[GGA-PBEsol] PdO2 in I41/amd: volume = 12.4 Å³ per atom
[SevenNet-0 (machine-learned potential)] orthorhombic BaPbSn2O6 in Pmm2, No. 25, +2% biaxial strain in the (100) plane: volume = 14.9 Å³ per atom
[PET-OMat-S (machine-learned potential)] δ-TiH2 in Fm-3m: volume = 7.2 Å³ per atom [expt.: volume 7.25 Å³/atom (diffraction)]
[MACE-MPA-0 (machine-learned potential)] one-dimensional long-period superstructure PdCu3 in P4/mmm, No. 123: volume = 12.9 Å³ per atom [expt.: PdCu3 (P4mm): volume 12.61 Å³/atom (diffraction)]
[EAM (force field)] rhombohedral TiTaW2Mo4 in R-3m, No. 166: volume = 16.2 Å³ per atom
[r²SCAN+rVV10] trigonal hafnium ditelluride in P-3m1, No. 164: volume = 30.9 Å³ per atom
[GGA-PBEsol] monoclinic Hf2Zr2Si3Ge in Pm, No. 6: volume = 17.2 Å³ per atom
[PBE+D3(BJ)] InSn in P63/mmc, -0.5% biaxial strain in the (11-20) plane: volume = 29.1 Å³ per atom
[MACE-MPA-0 (machine-learned potential)] ScPb2NbO6 in P4/mmm: volume = 13.9 Å³ per atom
[GGA-PBE] In5Al3N4P4 in P3m1, +2% biaxial strain in the (0001) plane: volume = 19.3 Å³ per atom
[DFT-LDA] rhombohedral TiAlO3 in R3c, No. 161: volume = 9.2 Å³ per atom
[PBE+D3(BJ)] monoclinic ZrPtS4 in P2/m, No. 10, -1.5% uniaxial strain along [010]: volume = 19.6 Å³ per atom
[GGA-PBEsol] monoclinic LiCuO2 in C2/m, No. 12: volume = 9.3 Å³ per atom
[r2SCAN meta-GGA] hexagonal Ge3Si in P-6m2, No. 187, -1.5% uniaxial strain along [0001]: volume = 21.8 Å³ per atom
[PET-MAD-S 1.6 (machine-learned potential)] InScAlN3 in P3m1: volume = 13.4 Å³ per atom
[PET-OMAD-S (machine-learned potential)] GeSiC2 in R3m: volume = 11.1 Å³ per atom